DFT results

r²SCAN predicts that PbS (Pm-3m, cubic) has an average DOS within approximately ±0.2 eV of the Fermi level of 0.216 states/eV per atom and a Fermi velocity averaged over the Fermi surface of 3.896 10⁵ m/s.

GGA-PBEsol predicts that L12 Fe₃Ge has a K0 of 211 GPa.

PBEsol+DMFT predicts that ZrCrSb (Pnma, orthorhombic) (+0.8% strain applied along the [010] axis) has a theoretical energy band gap of 0.0 eV.

In the lab, Xe (Fm-3m) at ambient pressure shows a band gap of 9.28 eV (experimental value quoted from Haensel et al.). LDA (VWN) gives Xe (P63/mmc) (at 2 GPa) a theoretical lowest direct bandgap of 5.862 eV.

B3LYP predicts that Ca₂Mg₂SiGe (Pmc2₁, orthorhombic) (remark: doubtful) has a strong-absorption edge at α = 10 × 10⁴ cm⁻¹ of 2.193 eV, an optical reflectance for 589 nm light of 43.58 %, an index of refraction at 589 nm of 4.869, an absorption index k at 589 nm of 0.273, an index of refraction at 193 nm of 1.146 and an absorption index k at 193 nm of 2.139.

GGA-PBEsol predicts that Bi₃As₅Te₆ (Pm, monoclinic) (biaxial ε∥ = -1%, (001) plane) has a cell volume per atom of 28 Å^3/atom.

Experiment gives W (Pm-3n) a volume of 16.42 Å³/atom (diffraction). r²SCAN predicts that β-W has a cell volume per atom of 16 Å^3/atom.

r²SCAN predicts that FePtNi14 (Amm2) has a cell volume per atom of 11 Å^3/atom.